At the DFT (r2SCAN) level, RuGa3 (P42/mnm) shows a bulk modulus of 123 GPa.

At the r²SCAN+rVV10 level, C8H6F3N5O2 (P-1) shows a theoretical least direct gap of 3.77 eV.

According to DFT (r2SCAN), TiCu4Au (F-43m) has a states at Fermi level with spin-orbit coupling of 0.76 per eV per atom.

At the DFT (r2SCAN) level, Pd5InGe (P4/mmm) shows a volume of 16 Å³/atom.

At the hybrid DFT (HSE06) level, YbTc2O8 (P-3m1) shows a theoretical least direct gap of 0.71 eV.

At the DFT (r2SCAN) level, CeMgGa (P-62m) shows a volume of 25 Å³/atom. Experimentally, it has a volume of 24.79 Å³/atom (diffraction).

At the hybrid DFT (HSE06) level, CmHPo (P-6m2) shows a theoretical band gap of 2.1 eV.

According to hybrid DFT (HSE06), InNbF6 (Fm-3m) has a theoretical band gap of 3.9 eV.

According to r²SCAN+U, LaNpO2Cl2 (P4mm) has a magnetisation of 0.41 T.

At the DFT (r2SCAN) level, MgTiAu2 (Pmmm) shows a theoretical band gap of 0.0 eV.

According to DFT (r2SCAN), CaCoZnGa2 (P4/mmm) has a mean spins with what they induce (Co) of 1.09 μB.

At the DFT (r2SCAN) level, Cu2U3Se7 (P63) shows a bulk modulus of 68 GPa.

At the DFT (r2SCAN) level, Zr4NiAu (P4/mcc) shows a quadrupole coupling size (Ni) of 8.52 MHz and a highest NQR line (Ni) of 4.26 MHz.

At the DFT (r2SCAN) level, Zr2Cu3Ga4 (Cmce) shows a volume of 15 Å³/atom.

At the r²SCAN+U+rVV10 shifted to the HSE06 gap level, FeSbO2Br (P21) shows a refractive index at long wavelengths of 2.20, an electronic permittivity of 4.85, a refractive index at 589 nm of 2.28, a birefringence at long wavelengths of 0.118, a birefringence at 589 nm of 0.139 and a Abbe number of 20.

At the DFT (r2SCAN) level, NZP-type CdZr4(PO4)6 shows a volume of 15 Å³/atom.

According to r²SCAN+rVV10, C12H12CoO6 (P21/c) has a site moments (Co) of 2.59 μB.

According to DFT (r2SCAN), Ca2Ni2Zn (C2/c) has a quadrupole coupling size (Ni) of 13.0 MHz, a highest NQR line (Ni) of 6.85 MHz, a field gradient Vzz (Zn) of -5.37 ×10²¹ V/m², a field gradient's asymmetry (Zn) of 0.40, a quadrupole coupling size (Zn) of 15.8 MHz and a highest NQR line (Zn) of 4.61 MHz.

According to r²SCAN+U, Cs2MnV2O6Br2 (Cmm2) has a shear modulus of 10.3 GPa, a Young's modulus of 27.4 GPa, a Poisson ratio of 0.33, a density of 3.89 g/cm³, a hydrostatic bulk modulus of 17.0 GPa and a universal anisotropy index of 7.6.

At the r²SCAN shifted to the HSE06 gap level, Ba2PbB6O12 (R-3c) shows an onset of direct absorption at 1 per μm of 5.59 eV, a theoretical onset above band gap of 0.16 eV, an onset of direct absorption at 10 per μm of 5.63 eV, a direct absorption at 589 nm of 0.00 per μm and an efficiency of an ideal solar cell 0.5 μm thick by direct absorption of 0.0 %.

According to r²SCAN+rVV10, Y6ZnSe4 (Cmcm) has a nearest neighbours (Y–Se) of 2.80 Å and a nearest neighbours (Y–Zn) of 2.96 Å.

At the DFT (r2SCAN) level, LaNi3Ga2 (P6/mmm) shows a nearest neighbours (Ni–Ga) of 2.44 Å and a nearest neighbours (La–Ga) of 3.08 Å.

According to DFT (r2SCAN), Y2ScZr3N6 (C2/m) has a permittivity at 633 nm (ε1) of -4.1 and a permittivity at 633 nm (ε2) of 1.0.

According to r²SCAN+rVV10, Ag2ScAlSe4 (Pmn21) has a field gradient Vzz (Ag) of -4.74 ×10²¹ V/m², a field gradient's asymmetry (Ag) of 0.28, a field gradient Vzz (Sc) of 1.49 ×10²¹ V/m², a field gradient's asymmetry (Sc) of 0.69, a quadrupole coupling size (Sc) of 7.91 MHz and a highest NQR line (Sc) of 1.61 MHz.

According to r²SCAN+rVV10, BaSc2Bi2 (I4/mmm) has an absorption of a small sphere in water (400 to 700 nm) of 12 μm²/μm³ and an absorption of a small sphere in water (700 to 1350 nm) of 4.0 μm²/μm³.

According to DFT (r2SCAN), Zr3NiRu2Ga3 (P-62m) has a volume of 16 Å³/atom.

According to r²SCAN+rVV10, ordered Cd0.5Zn0.5Se (Pmn21) has a bulk modulus of 60 GPa.

At the DFT (r2SCAN) level, Pd2PtBi4 (R-3m) shows a states at the Fermi level of 0.51 per eV per atom.

According to r²SCAN+rVV10, KLuGeSe3 (P21/m) has an electrons per atom (filled shells, K 3p) of 6.0, a band centre from the valence band top (filled shells, K 3p) of -14.03 eV, an electrons per atom (filled shells, Lu 5d) of 1.9, an electrons per atom (filled shells, Lu 4f) of 14, a band centre from the valence band top (filled shells, Lu 4f) of -4.55 eV and an electrons per atom (filled shells, Ge 4s) of 1.7.

At the DFT (r2SCAN) level, LaGaSi2 (P-3m1) shows an energy of formation of -0.5 eV/atom.

According to r²SCAN shifted to the HSE06 gap, inverse spinel Mg2SnO4 (Imma) has a refractive index at long wavelengths of 1.77, an electronic permittivity of 3.12, a refractive index at 589 nm of 1.79, a birefringence at long wavelengths of 0.039, a birefringence at 589 nm of 0.041 and a Abbe number of 44.

At the r²SCAN+rVV10 level, HoPaS4 (P2/m) shows a hole mass (at 7° from [10−1]) of 0.57 m_e, a hole mass (along b) of 1.2 m_e and a hole mass (at 14° from [101]) of 2.9 m_e.